Calculated properties

At the rMS-RPBEl level, Rh2CuPb [Fm-3m] shows a V/N of 15.4 Å³ per atom.
At the PET-MAD-S 1.6 (machine-learned potential) level, indium digermanate (In2Ge2O7) [Fd-3m] shows a V/N of 10.5 Å³ per atom. As measured, In2Ge2O7 (C2/m) has a volume of 12.73 Å³/atom (300 K, diffraction).
According to GGA-PBEsol, HfPtZn4 [P6/mmm] has a V/N of 14.9 Å³ per atom.
According to PBEsol+D3, Ba2MgF6 [I4/mmm] ((001) in-plane biaxial strain of +1.5%) has a V/N of 14.7 Å³ per atom.
At the GGA-PBEsol level, CaIrN [P42/mmc] shows a V/N of 15.5 Å³ per atom.
At the rVV10 level, Si2S3 [R-3m] shows a V/N of 18.1 Å³ per atom.
According to PET-MAD-S 1.6+D3(BJ) (machine-learned potential), BaAl2O4 [P6322] (-0.75% uniaxial strain along [1-100]) has a V/N of 14.7 Å³ per atom. Measurements on unstrained BaAl2O4 (P6322) find a volume of 14.88 Å³/atom (diffraction).
According to r²SCAN, La2S2Te [Immm] has a V/N of 36.1 Å³ per atom.
At the GGA-PBEsol level, Sc3Ni2Zn [P4/mmm] shows a V/N of 16.1 Å³ per atom.
At the GGA-PBEsol level, ZrPtIn [F-43m] shows a V/N of 21.5 Å³ per atom.
At the DFT-LDA level, LiZrIrSn [F-43m] shows a V/N of 16.2 Å³ per atom.
At the GGA-PBEsol level, ordered Ga0.75Al0.25P0.5As0.5 [R3m] ((11-20) in-plane biaxial strain of +1%) shows a V/N of 21.7 Å³ per atom.